Calculated properties

Ni2B (I4/mcm), ε_biax = +2% in the (100) plane by DFT (PBE) → cell volume per atom 9.0 Å^3/atom [measured: unstrained Ni2B (I4/mcm): volume 8.82 Å³/atom (diffraction)]
wurtzite BN by DFT (PBE) → lowest q = 0 optical phonon frequency ν_opt (minus sign if imaginary) 471.7 1/cm, mean electronic dielectric constant ε_∞ 4.623 [measured: BN (zincblende, F-43m): electronic permittivity 4.46 (300 K)]
CdZnCl4 (C2/m) by r2SCAN+D3(BJ) → formation enthalpy -1.39 eV atom⁻¹
Sb2O5 (P2_1/c) by hybrid DFT (HSE06) → theoretical min. direct gap 1.903 eV
MoSeS (P-3m1), -1.6% biaxial strain in the (0001) plane by r2SCAN+D3(BJ) → strain energy 8.470 meV atom⁻¹, average in-plane stress (tensile positive) -4.374 GPa
Sr2ZrRuO6 (I4/m), +2.4% uniaxial strain along [001] by DFT (PBE) → density of states within about 0.2 eV of the Fermi energy 0.264 states/eV per atom, spin polarisation in the vicinity of the Fermi level -97.73 %, maximum local spin moment 1.336 μB
Nb2TiVSe8 (C2/m), ε_biax = +1.5% in the (001) plane by DFT (r2SCAN) → magnetization M 0.22 μB per atom
CaF2 (Fm-3m) by DFT (PBEsol) (remark: without LO-TO splitting) → maximum zone-center phonon frequency (no LO-TO splitting) 320 1/cm [measured: highest zone-centre phonon 323 cm⁻¹ (fluorite, single crystal, 300 K, Raman spectroscopy)]
Cd4SnSiO8 (P2/m) by DFT (PBE) (remark: doubtful: the result may have an error that comes from the set-up or the analysis) → mean distance between the Cd site and its first-shell neighbors 2.330 angstrom
Ta2CS (R-3m), ε_biax = -1.2% in the (10-10) plane by DFT (PBEsol) → length of lattice vector a 3.247 angstrom, lattice parameter c 17.64 angstrom, density ρ 12.70 g/cm^3, mean nearest-neighbor separation 2.272 angstrom, shortest bond length from C to its first coordination sphere 2.157 angstrom, maximum first-shell bond length around carbon 2.173 angstrom
Pb5CdSe6 (C2/m) by DFT (PBEsol) → ⟨d⟩ from the Se site to its 6 NNs 3.017 angstrom
CdMnSe2 (Cm), (010) in-plane biaxial strain of +1.6%, no out-of-plane cell relaxation by DFT (LDA) → electron band mass 0.14 m₀
Ti6IrAg (Pm-3) by MACE-MPA-0 (machine-learned potential) → lowest q = 0 optical phonon frequency ν_opt (minus sign if imaginary) 64.80 1/cm
Nb8Ni2AlSi (P422) by DFT (PBEsol) → formation enthalpy -0.28 eV atom⁻¹
tetragonal BaTiO3 (P4mm) by rSCAN (remark: doubtful: it includes the strain energy of another functional's geometry) → ΔE (vs. Pm-3m phase) -1.34 meV atom⁻¹
fcc La (Fm-3m) by DFT (LDA) → density of states within about 0.2 eV of the Fermi energy 1.796 states/eV per atom, average electron speed at the Fermi level 4.642 10⁵ m/s